{"formula": "Sn4Fe", "sg": "P4/mcc", "xc": "r²SCAN", "remark": "doubtful; without LO-TO splitting", "highest Γ-point phonon frequency [1/cm]": 243}
{"formula": "Bi4Ge3O12", "sg": "I4/mmm", "xc": "MACE-MPA-0+D3(BJ) (machine-learned potential)", "remark": "without LO-TO splitting", "highest Γ-point phonon frequency [1/cm]": 784, "experiment": "Bi4Ge3O12 (cubic eulytite, I-43d): highest zone-centre phonon 816 cm⁻¹ (single crystal, 300 K, polarized Raman)"}
{"formula": "ZnRu4Hf3", "sg": "R-3m", "xc": "r²SCAN", "remark": "without LO-TO splitting", "highest Γ-point phonon frequency [1/cm]": 205}
{"formula": "In3Lu3Se2S4", "sg": "P1", "xc": "GGA-PBEsol", "remark": "without LO-TO splitting", "highest Γ-point phonon frequency [1/cm]": 265}
{"formula": "Ca2ZrO4", "sg": "I4/mmm", "xc": "vdW-DF", "remark": "without LO-TO splitting", "highest Γ-point phonon frequency [1/cm]": 615}
{"formula": "CuPt-ordered Ga2PAs", "case": "under 1.5 GPa", "xc": "CHGNet 0.3.0 (machine-learned potential)", "remark": "without LO-TO splitting", "highest Γ-point phonon frequency [1/cm]": 265}
{"formula": "AgMg2H5", "sg": "Cmcm", "xc": "PET-MAD-S 1.6 (machine-learned potential)", "remark": "without LO-TO splitting", "highest Γ-point phonon frequency [1/cm]": 1741}
{"formula": "LaAlGe", "sg": "P-6m2", "xc": "PET-OMAD-S (machine-learned potential)", "remark": "without LO-TO splitting", "highest Γ-point phonon frequency [1/cm]": 340, "experiment": "LaAlGe (body-centred tetragonal, I41md): highest zone-centre phonon 353 cm⁻¹ (single crystal, 300 K, polarised Raman)"}
{"formula": "Ni3AgCu2Sb2", "sg": "R3m", "xc": "MACE-MPA-0 (machine-learned potential)", "remark": "without LO-TO splitting", "highest Γ-point phonon frequency [1/cm]": 175}
{"formula": "C4H11NO2", "sg": "P21/c", "case": "under 1.5 GPa", "xc": "CHGNet 0.3.0+D3(BJ) (machine-learned potential)", "remark": "without LO-TO splitting", "highest Γ-point phonon frequency [1/cm]": 3383}
{"formula": "CuPt5", "sg": "P-6m2", "xc": "PET-OMat-S (machine-learned potential)", "remark": "without LO-TO splitting", "highest Γ-point phonon frequency [1/cm]": 225}
{"formula": "AlNiCoNb", "sg": "F-43m", "xc": "SevenNet-l3i5 (machine-learned potential)", "remark": "without LO-TO splitting", "highest Γ-point phonon frequency [1/cm]": 240}